Crystal; Space group; Case; experiment; Method; Mean atomic volume [Å³/atom]
tetragonal NiCu₂; I4/mmm; -0.8% [110] uniaxial strain; -; MEAM (force field); 11.5
tetragonal ZrAuSn₂; P4/mmm; -; -; TM; 20.7
tetragonal SnAlSe; P4/nmm; -; -; MACE-MPA-0 (machine-learned potential); 23.4
monoclinic calcium carbide-II; -; -; CaC2 (P-1): volume = 16.32 Å³/atom (diffraction); HSE06; 16.1
rhombohedral BaMg₂P₂O₈; R3̄; -; -; SevenNet-0 (machine-learned potential); 12.7
α-cristobalite germanium dioxide; P4₁2₁2; -; GeO2 (P42/mnm): volume = 9.22 Å³/atom (diffraction); PET-MAD-S 1.6 (machine-learned potential); 14.7
orthorhombic CsAg₂Br₃; Immm; -; -; r²SCAN+D3(BJ)-ATM+SOC; 31.8
trigonal Ge₂Si₃C₃; P3m1; -; -; r²SCAN+SOC; 12.9
YScF6; Fm-3m; -; -; PET-MAD-S 1.6 (machine-learned potential); 18.4
monoclinic BiSbTe₅; Cm; -; -; vdW-DF3-opt1; 34.9
Ca2Sn3O8; C2/m; -; -; mBEEF; 14.1
tetragonal La₃Cd₂; I4/mmm; -; -; r²SCAN+SOC; 31.5
orthorhombic BaCaAg₄Sn₄; Cmmm; -; -; r²SCAN+SOC; 25.8
Sn3Si2Ge; Imm2; -1.5% biaxial strain in the (001) plane; -; PET-OMat-S+D3(BJ) (machine-learned potential); 27.0
trigonal HfSn₂O₆; P3̄1m; -; -; LC-ωPBE; 11.9
tetragonal CrRh₄CuGa₂; P4/mmm; -; -; r²SCAN; 13.3